Calculated properties

Sr3Al2As3P (space group C2) by HISS => calculated band-gap energy 2.1 eV
Zn2Si2PAs3 (space group C2) by LDA => calculated band-gap energy 1.1 eV
Ti5W4 (space group P-3m1) by PBEsol => calculated band-gap energy 0.0 eV
Mo3Sn (space group Pm-3n), on the lattice of Mo3Al by LDA => calculated band-gap energy 0.0 eV
Sc2IrZn (space group Fm-3m) by r²SCAN => calculated band-gap energy 0.0 eV
ordered In0.5Ga0.5N (space group P3m1), at 3 GPa by B1WC => calculated band-gap energy 1.5 eV [lab value: In0.5Ga0.5N (alloy, wurtzite, P63mc): band gap 1.75 eV (film, 295 K, optical absorption)]
AuNiSn4 (space group P4/mmm) by r²SCAN => calculated band-gap energy 0.0 eV
Cd3Hg3S2Se4 (space group P3m1) by HSE06 => calculated band-gap energy 0.5 eV
ScZn3InO6 (space group R3m), on the lattice of ScZn3GaO6 by PBEsol => calculated band-gap energy 0.3 eV
YLuO3 (space group R32) by r²SCAN => calculated band-gap energy 4.8 eV
Mg4S2SeTe (space group I-42m) by HSE06 => calculated band-gap energy 3.1 eV
MgLaIrGe2 (space group I-4m2) by r²SCAN => calculated band-gap energy 0.0 eV
KAgH2F4 (space group I422) by mBJ => calculated band-gap energy 5.9 eV
Ag2InGaTe4 (space group I-4) by HSE06 => calculated band-gap energy 1.1 eV [lab value: AgGa0.5In0.5Te2 (alloy, I-42d): band gap 1.16 eV (film, 295 K, optical absorption edge)]
ScAuAg (space group I4mm), +2% uniaxial strain along [110] by PBEsol => calculated band-gap energy 0.0 eV
WPtS2Se2 (space group C2/m) by vdW-DF3-opt2 => calculated band-gap energy 0.0 eV
Li2AlBSe4 (space group I-4) by HISS => calculated band-gap energy 3.8 eV
YInGe2O7 (space group C2) by HSE06 => calculated band-gap energy 4.8 eV
Pt2CuZn (space group P4/mmm) by HSE06 => calculated band-gap energy 0.0 eV
InGa2BSb3P (space group Cm) by PBEsol+D3(BJ) => calculated band-gap energy 0.0 eV
paraelectric BaAl2O4 by HSE06 => calculated band-gap energy 5.6 eV [lab value: BaAl2O4 (P63): optical gap 6.5 eV (roughly, at 10 K, by ultraviolet excitation spectroscopy, on a powder)]
skippenite (Bi2Se2Te) (space group R-3m), at 3 GPa by LDA => calculated band-gap energy 0.4 eV [lab value: Bi2Se2Te (alloy, R-3m) at ambient pressure: band gap 0.25 eV (ARPES at 10-80 K)]
NaCl-type TlI by r2SCAN+rVV10 => calculated band-gap energy 2.3 eV [lab value: TlI (Cmcm): band gap 2.8 eV]
LiYTe2 (space group I41/amd) by TASK => calculated band-gap energy 2.0 eV